Simulation summary

At the SevenNet-0 (machine-learned potential) level, NbLaCa₂O₆ in C2/m shows a K0 of 121 GPa. At the r2SCAN meta-GGA level, Al₄CdN₄Te in R3m shows a density of states N(E) averaged over approximately EF ± 0.2 eV of 0.129 states/eV per atom. At the r2SCAN meta-GGA level, ZnAg₂SiO₄ in I4̄2m shows a calculated smallest direct gap of 1.194 eV. At the DFT-LDA level, WHf₃CN₃ in Amm2 shows a density of states N(E) averaged over approximately EF ± 0.2 eV of 0.316 states/eV per atom. At the optB88-vdW level, ZrWSe3Te in P3m1 (at 4 GPa) shows a volume per atom of 22.7 Å3/atom. At the rev-vdW-DF2 level, Pd2InMg in Fm-3m shows a volume per atom of 16.9 Å3/atom. According to HSE06+D3, SiBr₄ in I4̄2m (pressurized to 2 GPa) has a calculated VBM–CBM gap of 5.33 eV. According to BEEF-vdW, VPSe in Immm (on the lattice of NbPSe) has a magnetization M of 0.07 μ_B/atom. At the AM05 level, CoSnSi in P21/m shows a volume per atom of 15.4 Å3/atom. According to HSE06 hybrid DFT, Au₂RuCo in I4̄m2 has a density of states N(E) averaged over approximately EF ± 0.2 eV of 0.344 states/eV per atom, a degree of spin polarisation around EF of -46.09 %, a Voigt–Reuss–Hill shear modulus of 51.02 GPa, a Young's modulus (Voigt–Reuss–Hill average) of 138.8 GPa, an elastic modulus C11 of 196.5 GPa and an elastic modulus C12 of 143.9 GPa. According to vdW-DF3-opt2, AgK₂SbO₄ in I4̄ has a volume per atom of 18.1 Å3/atom. According to SevenNet-0+D3(BJ) (machine-learned potential), CdZn₂O₃ in Cmc2₁ has a volume per atom of 13.5 Å3/atom. At the TASK level, Zn₂Mg₃Se₂Te₃ in Imm2 (fixed Cd₃Zn₂Se₂Te₃ cell) shows a calculated smallest direct gap of 3.128 eV. According to DFT (PBEsol), Cr₃N₂ in R3̄m (fixed Mo₃N₂ cell) has a density of states N(E) averaged over approximately EF ± 0.2 eV of 1.091 states/eV per atom. According to r2SCAN50, PbHgCs₂Cl₆ in Fm3̄m has a volume per atom of 32.5 Å3/atom. According to PET-MAD-S 1.6 (machine-learned potential), AgCuTi₄Zr₂N₂ in I4/mmm (remark: doubtful: the cell and its end members may not have kept one structure) has a ΔE_mix vs. P4/mmm ZrTi₂AgN and P4/mmm ZrTi₂CuN of 4.307 meV atom⁻¹. According to HSE06 hybrid DFT, chalcopyrite AlAgSe₂ has a volume per atom of 24.7 Å3/atom. Experiment gives AlAgSe2 (I-42d) a volume of 23.83 Å³/atom (diffraction). According to r2SCAN+D3(BJ), AlCa₂NO₂ in Cmc2₁ has a lowest zone-center optical phonon frequency (negative if imaginary) of 101.4 cm^-1, a mean electronic dielectric constant ε∞ of 3.594 and a directionally averaged long-wavelength refractive index of 1.896. At the r2SCAN meta-GGA level, InGeSn4Te6 in C2/m shows a volume per atom of 31.0 Å3/atom. According to DFT-LDA, Ba3PtO4 in I4/mmm (-1% biaxial strain in the (001) plane) (remark: without LO-TO splitting) has a highest optical phonon frequency at Γ of 684 cm^-1. According to HSE06 hybrid DFT, GaInAg₂Te₄ in I4̄ (pressurized to 4 GPa) has a volume per atom of 30.1 Å3/atom. According to rVV10, In₂AsPSe₈ in P1 (remark: without LO-TO splitting) has a highest optical phonon frequency at Γ of 386 cm^-1. According to SCAN, Pd₂AuSbSn in P3m1 (remark: doubtful: it includes the strain energy of another functional's geometry) has an E_f of -0.30 eV atom⁻¹. According to DFT (PBEsol), V₂NbTa₃N₆ in P6̄ has a ρ(300 K) of 18.9 μΩ-cm. According to DFT (PBEsol), V₃ZrB₄ in Pmm2 (remark: without LO-TO splitting) has a highest optical phonon frequency at Γ of 863 cm^-1. At the PBEsol+DMFT level, Ti2CN4 in P-3m1 (on the lattice of Hf2CN4) shows a calculated VBM–CBM gap of 1.50 eV. According to r2SCAN meta-GGA, RhTa₂ in I4/mcm has a density of states N(E) averaged over approximately EF ± 0.2 eV of 0.712 states/eV per atom, a Drude ħω_p (rms average over x, y and z) of 3.260 eV, a Drude plasma frequency for light polarized in the basal plane of 3.107 eV, an intraband plasma frequency ωp (E ∥ c) of 3.546 eV, a ⟨ρλ⟩ (orientational average) of 14.72 10⁻¹⁶ Ω m² and a product of resistivity and electron mean free path in the ab plane of 15.74 10⁻¹⁶ Ω m². According to SevenNet-0 (machine-learned potential), Ba2InAsO6 in Fm-3m has an E_f of -2.04 eV atom⁻¹. According to BLYP, NiScLiSi in F4̄3m (remark: doubtful: the differences between the cells may be largely numerical noise or rounding; without LO-TO splitting) has a highest optical phonon frequency at Γ of 412 cm^-1. According to HSE06 hybrid DFT, wurtzite MgTe in P63mc (+1.5% biaxial strain in the (0001) plane, other dimensions held) has a lowest zone-center optical phonon frequency (negative if imaginary) of 43.51 cm^-1. According to DFT (PBEsol), PbPtF₆ in R3̄ has an effective mass of electrons of 1.10 m₀. At the HSEsol+SOC level, Sn₂Au₂MgSr in P3̄m1 (fixed SrMgAu₂Ga₂ cell) shows a calculated VBM–CBM gap of 0.00 eV.